First-principles data

At the r2SCAN level, ScCu2 (space group I4/mmm) shows a density of 6.42 g/cm³, an energy above competing phases of -6 meV/atom, a cohesive energy of 4.18 eV/atom and a states at Fermi level of 0.36 per eV per atom.
According to r2SCAN, Si: the Si(001) surface with 2 As and 4 H added, structure 4f42d2 has an energy from the start of -2.75 eV.
At the VASP (PBEsol with hybrid band edges) level, Ga-doped Ge (10^19 cm⁻³) grown at 600 °C (remark: in holes, at the solubility limit) shows a log10 of the doping limit per cm³ of 20.39.
At the r2SCAN level, RbYCu₂Sb₂ (space group P3̄m1) shows a formation energy of -0.66 eV per atom.
According to r2SCAN+rVV10, BaPS₄ (space group P1̄) has a density of 2.79 g/cm³, an energy above competing phases of 105 meV/atom and a cohesive energy of 4.08 eV/atom.
At the r2SCAN+rVV10 level, PtPo₂ (space group P3̄m1) shows a magnetic moment of 0.00 μB per atom.
At the r2SCAN level, delta-potassium hexafluoroaluminate shows a magnetic moment of 0.00 μB per atom.
At the r2SCAN+rVV10 level, the (001) surface of SrRhGa (space group I4/mmm) shows a work function of 2.60 eV.
At the r2SCAN level, KVO₃ (potassium metavanadate) (space group Pbcm) shows a calculated band gap of 3.43 eV. As measured, it has a band gap of 3.1 eV (powder, 295 K, diffuse reflectance).
At the r2SCAN level, GdScCBr (space group R3m) shows a magnetic moment of 1.89 μB per atom.
At the r2SCAN+rVV10 level, BiSeI (bismuth selenoiodide) (space group P3m1) shows a density of 6.62 g/cm³, an energy above competing phases of 8 meV/atom and a cohesive energy of 2.72 eV/atom. When BiSeI (Pnma) is measured, the density is 7.16 g/cm³ (298 K, X-ray).
At the r2SCAN level, KCaF3 (space group Pnma) shows a density of 2.73 g/cm³, an energy above competing phases of 1 meV/atom and a cohesive energy of 4.83 eV/atom. As measured, KCaF3 (Pnma) has a density of 2.67 g/cm³ (single crystal, laser host, lightly Yb-doped).
At the r2SCAN level, Mg₂Ni₂Si (space group Immm) shows a magnetic moment of 0.00 μB per atom.
According to r2SCAN, CeHfN₂ (space group R3̄m) has a density of 10.68 g/cm³, an energy above competing phases of -62 meV/atom, a cohesive energy of 6.85 eV/atom and a states at Fermi level of 0.47 per eV per atom.
At the r2SCAN+rVV10 level, RbCeO₂(OH) (space group Pmma) shows a magnetic moment of 0.00 μB per atom.
According to PBE, HfW (space group Pm3̄m) has a density of 16.21 g/cm³, a cohesive energy of 7.20 eV/atom and a states at Fermi level of 1.62 per eV per atom.